Q: What does HSEsol give for the (110) facet of Ir-Pt-Ni-Al compound IrPtNi<sub>3</sub>Al<sub>5</sub> (P4mm, no. 99) (8.2 Å thin film) (remark: doubtful: it includes the strain energy of another functional's geometry)?
A: The surface energy is 1.9 J/m2.

Task: estimate the HISS result for a 2D sheet of ordered MoSe<sub>0.5</sub>Te<sub>1.5</sub> (Cm, no. 8) (1 monolayer).
Answer: calculated smallest direct gap 1.616 eV and hole mass (harmonic mean over directions) 0.562 m_e

Q: What does DFT-LDA give for neutral V<sub>Ca</sub> in calcium titanium oxide (Ca<sub>2</sub>TiO<sub>4</sub>) (Fddd, no. 70) (simulation box of 28 atoms)?
A: The net spin moment of the cell is 2 μB and the largest spin moment on one atom is 0.262 μB.

Q: What does HSE give for BaCa<sub>2</sub>MgSi<sub>2</sub>O<sub>8</sub> (P-3, no. 147)?
A: The calculated band gap is 6.9 eV.

Q: What does PET-OMat-S (machine-learned potential) give for As<sub>P</sub> in barium iridium phosphide (BaIr<sub>8</sub>P<sub>4</sub>) (P-1, no. 2) (site fraction 1/8)?
A: The substitution energy is 1.0 eV.

Q: What does DFT-LDA give for Be16PO15 (Cm)?
A: The largest spin moment on one atom is 0.277 μB.

Q: What does HSE12s+SOC give for the (110) surface of Ta3MoSi2 (Fmm2) (4.3 Å film)?
A: The calculated band gap is 0.0 eV.

In experiments on undoped GaSe (P63/mmc), the band gap is 2.0 eV.
Task: estimate the HSE12 result for Fe<sub>Ga</sub> in beta-gallium monoselenide (P6<sub>3</sub>/mmc, no. 194) (site fraction 1/16) (remark: doubtful).
Answer: calculated widest gap near the Fermi level 0.811 eV

Task: estimate the HISS result for a 2D sheet of zirconium titanium tin telluride (Zr<sub>2</sub>TiSnTe<sub>8</sub>) (P2/m, no. 10) (N = 2 layers).
Answer: calculated band gap 0.0 eV

Q: What does HSE give for the (010) facet of magnesium selenide (MgSe<sub>2</sub>) (C2/m, no. 12) (8.9 Å thin film) (remark: doubtful: it includes the strain energy of another functional's geometry)?
A: The surface energy is 0.5 J/m2.

Task: estimate the r²SCAN result for the (010) facet of potassium calcium tin sulfide (K<sub>2</sub>CaSn<sub>2</sub>S<sub>4</sub>) (C2/m, no. 12) (8.1 Å thin film).
Answer: surface energy 0.4 J/m2

Task: estimate the r²SCAN result for the (100) facet of titanium tantalum niobium carbide (TiTa<sub>2</sub>NbC<sub>4</sub>) (I-4m2, no. 119) (6.6 Å thin film).
Answer: density of states within about 0.2 eV of the Fermi level 0.306 states/eV per atom

Task: estimate the MACE-MPA-0+D3(BJ) (machine-learned potential) result for YSiTe3 (P-31m).
Answer: lowest optical phonon at the zone centre (negative if imaginary) 21.67 cm⁻¹

Q: What does r²SCAN give for neutral Si<sub>i</sub> in ordered Ge<sub>2.75</sub>Si<sub>0.25</sub>C (Pm, no. 6) (simulation box of 48 atoms)?
A: The largest shift of a host atom is 1.106 Å.

Q: What does r²SCAN give for neutral V<sub>Hg</sub> in ordered Cd<sub>0.5</sub>Hg<sub>0.25</sub>Zn<sub>0.25</sub>Te (Pm, no. 6) (32-atom supercell, elemental reference states)?
A: The formation energy is 1.9 eV.

Task: estimate the r²SCAN+D3(BJ)-ATM result for neutral V<sub>O</sub> (4-fold site) in BaZnS<sub>2</sub>O<sub>8</sub> (P-3, no. 147) (simulation box of 36 atoms).
Answer: calculated widest gap near the Fermi level 5.387 eV and calculated gap between filled and empty levels 5.387 eV

Q: What does HSE give for the (010) facet of Y-Zn-Al compound Y<sub>6</sub>Zn<sub>5</sub>Al (Cmmm, no. 65) (7.5 Å thin film)?
A: The density of states within about 0.2 eV of the Fermi level is 0.615 states/eV per atom.

Q: What does HSE give for Al<sub>B</sub> (site 2 of 2) in beta-NiB<sub>4</sub>O<sub>7</sub> (site fraction 1/16)?
A: The calculated gap between filled and empty levels is 4.707 eV, the net spin moment of the cell is 8 μB and the largest spin moment on one atom is 1.754 μB.

Task: estimate the GGA-PBEsol result for the Ta-Co-Au compound Ta<sub>2</sub>Co<sub>3</sub>Au<sub>2</sub> (R-3m, no. 166).
Answer: lowest optical phonon at the zone centre (negative if imaginary) 86.55 cm⁻¹

Q: What does r²SCAN-L give for H2MgHgO2F2 (Pm)?
A: The volume is 11 Å³/atom.

Task: estimate the r²SCAN result for neutral V<sub>Al</sub> (next to 10 Al and 2 Cu) in Cu-Al compound CuAl<sub>7</sub> (P1, no. 1) (Al-rich environment, 32 atoms per supercell).
Answer: formation energy 0.8 eV

Task: estimate the r²SCAN result for a neutral Na vacancy (site 1 of 2) in Na3GaF6 (R-3) (30-atom cell).
Answer: calculated widest gap near the Fermi level 7.144 eV and calculated gap between filled and empty levels 0.000 eV

Task: estimate the TM result for neutral Ga<sub>Ti</sub> in gallium titanium oxide (Ga<sub>2</sub>Ti<sub>2</sub>O<sub>7</sub>) (P2<sub>1</sub>/c, no. 14) (simulation box of 44 atoms).
Answer: net spin moment of the cell 0.936 μB and largest spin moment on one atom 0.393 μB

Q: What does HSE give for the (10-10) facet of Zr-Sn compound Zr<sub>2</sub>Sn (P6<sub>3</sub>/mmc, no. 194) (8.7 Å thin film)?
A: The density of states within about 0.2 eV of the Fermi level is 0.601 states/eV per atom.